First-principles data

Calculations on KInBiH in P3m1 with rev-vdW-DF2 yield a shear modulus (Hill average) of 12.07 GPa, a Young's modulus (Hill average) of 29.96 GPa, an elastic constant C11 of 51.95 GPa, an elastic constant C12 of 18.76 GPa, an elastic constant C13 of 10.09 GPa and an elastic constant C33 of 18.31 GPa.

Calculations on CoNiAgAl₃ in I4/mmm, tetragonal (I4/mmm-ordered, unlike-pair fraction 100%) with PBEsol yield a formation energy of -0.44 eV/atom.

Calculations on ZrCoGe in Pnma, orthorhombic (ε_[010] = +2%, uniaxial) with HSE06 yield a density of states within about 0.4 eV of the Fermi level of 0.464 states/eV per atom, an energy relative to the unstrained cell of 3.936 meV/atom and a uniaxial stress, positive in tension of 4.287 GPa.

Calculations on MgZn₅S₃Te₃ in P3m1, trigonal (ε_[112̄0] = +0.75%, uniaxial) with PBEsol yield a volume of 24.1 Å³/atom.

Calculations on In₅GaP₆ in P3m1, trigonal (biaxially strained by -2% in the (0001) plane) with GFN1-xTB (tight binding) yield a volume of 25.1 Å³/atom.

Calculations on GdAu₂Si₂ in P4/nmm, tetragonal with PET-OMat-S (machine-learned potential) yield a volume of 19.2 Å³/atom. Experiment gives GdAu2Si2 (I4/mmm) a volume of 18.30 Å³/atom (diffraction).

Calculations on MgAl2O4 spinel in Fd-3m (+1.5% uniaxial strain along [111]) with DSH yield a theoretical smallest direct gap of 8.875 eV and a median energy of the optical transitions of 16.75 eV.

With r2SCAN, we obtain for LuScS₂ in P3̄m1, trigonal a volume of 18.7 Å³/atom.

Calculations on TiPtS₂Te₂ in P2/m, monoclinic with LDA (remark: doubtful: it relaxed to a cell whose proportions differ from the given one's by over 8%) yield a formation energy of -0.77 eV/atom.

With HSE12s, we obtain for ZrTiSnS₆ in R3, rhombohedral a theoretical smallest direct gap of 1.889 eV.

Calculations on NbCo2Si in Fm-3m with vdW-DF2 yield a density of states within about 0.2 eV of the Fermi level of 1.272 states/eV per atom, a mean Fermi velocity of 1.618 10⁵ m/s, a spin polarisation near the Fermi level of -62.80 % and a largest spin moment on one atom of 0.854 μB.

Calculations on CrAlF₆ in Fm3̄m, cubic with PBEsol+DMFT yield a largest lasting moment of a d shell in the paramagnet of 2.939 μB and a largest instantaneous moment of a d shell of 3.020 μB.

Calculations on SrPtMnGe₂ in I4̄m2, tetragonal with vdW-DF (remark: doubtful: it includes the strain energy of another functional's geometry) yield a formation energy of -0.52 eV/atom.

Calculations on MnSO₄ in Cmcm, orthorhombic with PET-OMat-S (machine-learned potential) (remark: without LO-TO splitting) yield a highest zone-center phonon frequency of 1163 cm-1.

With HISS+SOC, we obtain for orthorhombic WB (ε_[010] = +1.6%, uniaxial) a theoretical band gap of 0.00 eV. Measurements on unstrained WB (Cmcm) find a band gap of 0 eV (a metal, no gap).

Calculations on RuS₄ in C2/c, monoclinic with LDA (remark: doubtful: it relaxed to a cell whose proportions differ from the given one's by over 8%) yield a density of states within about 0.4 eV of the Fermi level of 0.629 states/eV per atom.

With PBEsol, we obtain for Sn₂Pb₂SeTe₃ in C2/m, monoclinic a mean distance from the Pb site to its 6 nearest neighbours of 3.180 Å.

With PBEsol, we obtain for TiCoNi2Ge2 in P4mm (remark: doubtful: the cell is unstable against strain in DFT) an elastic constant C44 of 25.95 GPa, a Poisson's ratio (Hill average) of 0.376, a longitudinal speed of sound in a polycrystal of 5.306 km/s, a transverse speed of sound in a polycrystal of 2.365 km/s and an elastic Debye temperature of 338.7 K.

With HSE06, we obtain for MnP-type ZrTe ([010]–[001] shear strain: +4.5%) a density of states within about 0.2 eV of the Fermi level of 0.296 states/eV per atom.

Calculations on NbW3S7Te in P3m1 with r2SCAN (remark: doubtful: it includes the strain energy of another functional's geometry) yield a formation energy of -0.82 eV/atom.

Calculations on ordered Cd₀.₈Zn₀.₂O in I4, tetragonal with LDA (VWN) yield a theoretical band gap of 0.00 eV. Experiment gives Cd0.8Zn0.2O (alloy, Fm-3m) an optical gap of 2.52 eV (film, Optical gap).

Calculations on MnSi in P2₁3, cubic (lattice fixed to that of WSi) with PBEsol+DMFT yield a largest lasting moment of a d shell in the paramagnet of 1.931 μB, a largest instantaneous moment of a d shell of 2.652 μB and a mass enhancement of the quasiparticles of 4.228.

Calculations on SrNbF₆ in Fm3̄m, cubic (ε_[110] = -2.4%, uniaxial) with r2SCAN yield a reflectance at 589 nm of 2.758 %, a refractive index at 589 nm of 1.398, an extinction coefficient at 589 nm of 0.003, a refractive index at 193 nm of 1.727 and an extinction coefficient at 193 nm of 0.005.

With PBEsol, we obtain for HfNbCoGe2 in C2/m (+2% biaxial strain in the (001) plane) a density of states within about 0.2 eV of the Fermi level of 0.606 states/eV per atom, an energy relative to the unstrained cell of 10.92 meV/atom and a mean in-plane stress, positive in tension of 5.598 GPa.